DFT results

1. orthorhombic TaNbGe$_{2}$Si$_{2}$ in Amm2: PET-MAD-S 1.6 (machine-learned potential) cell volume per atom 15.3 Å³/atom
2. tetragonal La$_{2}$AsSe in P4/mmm: SevenNet-0 (machine-learned potential) E$_{form}$ -1.83 eV atom⁻¹
3. orthorhombic FrCs$_{3}$Cl$_{4}$ in Cmmm: PET-MAD-S 1.6 (machine-learned potential) E$_{form}$ -2.22 eV atom⁻¹
4. rocksalt BaTe: PBEsol0 cell volume per atom 41.9 Å³/atom [expt.: volume 42.62 Å³/atom (diffraction)]
5. Ba2MgAlBO6 in R3m: HSE06+BSE lowest direct exciton binding energy 0.669 eV, BSE refractive index at 589 nm 1.944
6. rhombohedral Y$_{3}$O in R$\bar{3}$c: HSE06 hybrid DFT computed energy gap 0.00 eV
7. tetragonal PtPdNi$_{2}$Si$_{2}$ in P4mm, uniaxially strained by -0.8% along [001]: r2SCAN meta-GGA electrical resistivity at 300 K 10.6 μΩ-cm
8. trigonal SrTa$_{2}$O$_{6}$ in P$\bar{3}$1m: PET-OMAD-S (machine-learned potential) (remark: without LO-TO splitting) highest optical phonon frequency at Γ 737 cm^-1
9. orthorhombic Sc$_{2}$Ga$_{3}$N$_{5}$ in Imm2: DD-r2SCANH computed lowest direct bandgap 4.111 eV
10. TiSe2 in Pbcn, -2.4% biaxial strain in the (001) plane, other dimensions held: rMS-RPBEl strain energy E$_{s}$ 11.15 meV atom⁻¹, mean biaxial stress (tension positive) -3.274 GPa
11. scheelite-type LuAsO$_{4}$, cell parameters taken from LuVO$_{4}$: vdW-DF2 computed energy gap 2.92 eV
12. Y2SbTe in P4/mmm, on the lattice of In2SbTe: GGA-PBEsol electrical resistivity at 300 K 22.2 μΩ-cm
13. monoclinic Ta$_{2}$CrMn$_{2}$Fe in C2/m: MACE-MPA-0 (machine-learned potential) lowest optical phonon frequency at Γ (imaginary shown as negative) 105.5 cm^-1
14. rhombohedral Sc$_{4}$Cu$_{3}$ in R$\bar{3}$m, cell parameters taken from Sc$_{4}$Ir$_{3}$: DFT-LDA electronic density of states near the Fermi level (within about 0.2 eV) 1.097 states/eV per atom
15. hexagonal MoS$_{3}$ in P6$_{3}$: GGA-PBEsol computed lowest direct bandgap 0.311 eV
16. AgGaI4 in I-4: HSE06 hybrid DFT computed energy gap 3.45 eV
17. monoclinic BaMg$_{2}$Zn$_{2}$ in C2/m: BEEF-vdW E$_{form}$ -0.14 eV atom⁻¹
18. hexagonal H$_{4}$NF, under an applied pressure of 9 GPa: HSE06 hybrid DFT cell volume per atom 7.6 Å³/atom [expt.: H4NF (P63mc) at ambient pressure: volume 10.17 Å³/atom (diffraction)]
19. triclinic SrZrPbO$_{5}$ in P$\bar{1}$: GGA-PBEsol (remark: without LO-TO splitting) highest optical phonon frequency at Γ 739 cm^-1
20. monoclinic SbSI in C2/m: r2SCAN+D3(BJ) lowest optical phonon frequency at Γ (imaginary shown as negative) 25.55 cm^-1
21. Zr4C5 in I4/m, on the lattice of Ti4C5: MACE-MPA-0 (machine-learned potential) (remark: without LO-TO splitting) highest optical phonon frequency at Γ 721 cm^-1
22. monoclinic NaTaOCl$_{4}$ in C2, (100) biaxial strain, ε = -1.6%: MACE-MPA-0+D3(BJ) (machine-learned potential) (remark: without LO-TO splitting) highest optical phonon frequency at Γ 585 cm^-1
23. tetragonal HfZrGe$_{2}$O$_{8}$ in I$\bar{4}$: r2SCAN meta-GGA lattice constant a 4.863 angstrom, c-axis lattice parameter 10.56 angstrom, volumetric mass density 7.221 g/cm³, mean NN distance 1.832 angstrom
24. rhombohedral BaPd$_{2}$Sn in R$\bar{3}$m: GGA-PBEsol computed energy gap 0.00 eV